With MACE-MPA-0+D3(BJ) (machine-learned potential), we obtain for InB3N3As [Pmm2] (remark: doubtful: it relaxed to a cell whose proportions differ from the given one's by over 8%; without LO-TO splitting) a highest-frequency Γ mode without LO–TO splitting of 1236 1/cm.
With MEAM (force field), we obtain for NiCo4Mn3 [Amm2, no. 38] (remark: without LO-TO splitting) a highest-frequency Γ mode without LO–TO splitting of 275 1/cm.
With PBE+D3(BJ), we obtain for Al2SeS [P-6m2, no. 187] (remark: without LO-TO splitting) a highest-frequency Γ mode without LO–TO splitting of 484 1/cm.
With SevenNet-0 (machine-learned potential), we obtain for willemite-II trisilicon tetranitride [I-43d, no. 220] (at 8 gigapascals) (remark: without LO-TO splitting) a highest-frequency Γ mode without LO–TO splitting of 954 1/cm. As measured, Si3N4 (P63/m) at ambient pressure has a highest zone-centre phonon of 1047 cm⁻¹ (Raman).
With DFT-PBEsol, we obtain for B32 GaLi (remark: without LO-TO splitting) a highest-frequency Γ mode without LO–TO splitting of 365 1/cm.
With DFT-PBE, we obtain for a 2D slab of tantalum disulphide (TaS2) (biaxial strain ε_∥ = +2%) (remark: without LO-TO splitting) a highest-frequency Γ mode without LO–TO splitting of 380 1/cm.
Calculations on SnSi4Ge5 [I-4m2, no. 119] with SevenNet-0 (machine-learned potential) (remark: without LO-TO splitting) yield a highest-frequency Γ mode without LO–TO splitting of 338 1/cm.
With PET-OMAD-S (machine-learned potential), we obtain for AlScN2 [P-3m1, no. 164] ((0001) plane strained biaxially by +0.75%) (remark: without LO-TO splitting) a highest-frequency Γ mode without LO–TO splitting of 726 1/cm.